| Formula | Space group | Case | expt. | Method | Remark | Result |
|---|---|---|---|---|---|---|
| SnGe10Si | Pm, no. 6 | neutral Ge self-interstitial (Ge_i), supercell of 24 atoms | - | DFT-PBEsol | - | DOS near E_F (about ±0.4 eV) 0.179 states/eV per atom |
| α-BiFeO3 | - | - | - | DFT-PBE | doubtful | computed maximum gap around the Fermi energy 1.036 eV; computed E_gap (HOMO-LUMO) 1.036 eV |
| TiNiCd | P-62m | Au substituting for Ni (next to 3 Cd, 2 Ni and 6 Ti), 11.1% Au | - | DFT (LDA) | - | DOS near E_F (about ±0.4 eV) 0.899 states/eV per atom |
| MgGeO3 | Cm | - | MgGeO3 (R-3): bulk modulus = 180 GPa (single crystal, high-pressure single-crystal X-ray diffraction) | rigid-ion Morse (force field) | - | compression modulus 138 GPa |
| CaCu5-type YNi5 | - | - | - | DFT (LDA) | - | net spin moment 0.2 μB/atom |
| MgZnO2(11-20) slab | R-3m, no. 166 | thickness t = 6.1 Å | - | PBE0@PBE | - | IP 6.7 eV |
| HfZrTi4N6 | P-1 | - | - | DFT (r2SCAN) | - | lattice parameter a 3.080 Å; b-axis lattice constant 5.342 Å; unit-cell edge length c 8.114 Å |
| NbS2 | P-3m1, no. 164 | free-standing 2D crystal, N = 2 layers | - | PBE+D3(BJ) | - | mean distance to the closest neighbouring atom 2.468 Å; separation of the outermost nuclei along the surface normal 8.851 Å; avg. interlayer spacing 5.739 Å |
| PbB2SnO6 | R-3 | neutral B vacancy, 40-atom cell | - | SCAN | - | net spin magnetisation per cell 1 μB; largest local spin magnetic moment μ_spin 0.194 μB |
| CsKF2(110) slab | P4/mmm, no. 123 | thickness t = 8.8 Å | - | DFT-PBE | - | surface energy 0.1 J/m2 |
| Mo3CP2(10-10) slab | R32, no. 155 | thickness t = 9.4 Å | - | DFT (r2SCAN) | - | WF 4.4 eV |
| beta-MoTe2 | - | free-standing 2D crystal, N = 2 layers | - | r2SCAN+D3(BJ) | - | DOS near E_F (about ±0.2 eV) 0.197 states/eV per atom |
| wurtzite SiGe(10-10) slab | - | H-passivated thin film, t = 16.9 Å | - | DFT (LDA) | - | EA 3.8 eV |
| ScInAlN3 | P3m1 | under -1.5% of biaxial strain in the (0001) plane | - | DFT-PBEsol | - | lattice parameter a 3.075 Å; unit-cell edge length c 7.663 Å |
| AlN(10-10) slab | - | thickness t = 13.5 Å | - | PBE+D3 | doubtful: it includes the strain energy of another functional's geometry | surface energy 2.7 J/m2 |
| Zr6CoAlGa | P-6, no. 174 | - | - | MACE-MPA-0 (machine-learned potential) | - | formation energy per atom -0.4 eV atom⁻¹ |
| Co3Ag | I4/mmm, no. 139 | - | - | MACE-MPA-0 (machine-learned potential) | - | cell volume per atom 13 Å³ per atom |
| Ti2InN3 | P-3m1 | - | - | SevenNet-0 (machine-learned potential) | - | lowest zone-centre optic mode frequency (negative when imaginary) 112.9 cm-1 |
| Ge5Si3 | P3m1 | Al substituting for Ge (site 3 of 5), 20% Al | - | DFT (r2SCAN) | - | lattice parameter a 3.903 Å; unit-cell edge length c 13.25 Å; mean dopant–neighbour distance over the 4 closest atoms 2.495 Å; relative change in volume per atom 0.879 % |
| Ga2TeSe | R3m, no. 160 | free-standing 2D crystal, N = 2 layers | - | PBEsol+D3 | doubtful | IP 5.5 eV |
| Ge2HfSi3N8 | Pm | - | - | PET-MAD-S 1.6+D3(BJ) (machine-learned potential) | doubtful: the cell and its end members may not have kept one structure | ΔH_mix relative to GeSi2N4 (P21/m) and GeHf2N4 (P21/m) 96.85 meV atom⁻¹ |
| NbV | - | (100) film, about 8 Å thick, with Ta for the outermost V | - | DFT-PBE | doubtful | WF 3.9 eV |
| WGeSi(100) slab | P4/nmm, no. 129 | thickness t = 8.1 Å | - | DFT-PBEsol | - | WF 4.9 eV |
| GeSb2SeTe3 | R3m, no. 160 | - | - | rev-vdW-DF2 | - | lattice parameter a 4.219 Å; unit-cell edge length c 40.74 Å; D_calc 6.171 g/cm3; mean distance to the closest neighbouring atom 2.954 Å; avg. interlayer spacing 13.58 Å |
| BN | - | Si substituting for B in a sheet, 6.25% Si | - | DFT-PBEsol | - | EA 3.0 eV |
| Sn3Se2S4 | P-1, no. 2 | free-standing 2D crystal, 1 ML | - | r2SCAN+D3(BJ)-ATM | - | IP 6.8 eV |
| TiTaSi4 | C2, no. 5 | Sb replacing Si (SbSi) (site 1 of 4), site fraction 1/20 | - | DFT (r2SCAN) | - | lattice parameter a 3.564 Å; b-axis lattice constant 14.01 Å; unit-cell edge length c 3.582 Å; mean dopant–neighbour distance over the 8 closest atoms 2.778 Å; relative change in volume per atom 3.013 % |
| SnSi5C6 | P3m1, no. 156 | neutral C vacancy defect (VC) (site 4 of 6), 48-atom supercell, elemental reference states | - | r2SCAN+rVV10 | doubtful: it includes the strain energy of another functional's geometry | E_f 4.3 eV |
| VO2(R) | - | (001) facet, thickness t = 4.2 Å | - | PET-OMat-S (machine-learned potential) | - | surface energy 1.7 J/m2 |
| Bi2InSbTe6 | Pm, no. 6 | free-standing 2D crystal, N = 2 layers | - | PBE+D3 | doubtful | EA 5.0 eV |
| Nb2Se3Te | P3m1, no. 156 | - | - | DFT-PBE | doubtful: it includes the strain energy of another functional's geometry | formation energy per atom -0.7 eV atom⁻¹ |
| NbMoCN | P3m1, no. 156 | - | - | DFT-PBEsol | - | DOS near E_F (about ±0.4 eV) 0.312 states/eV per atom |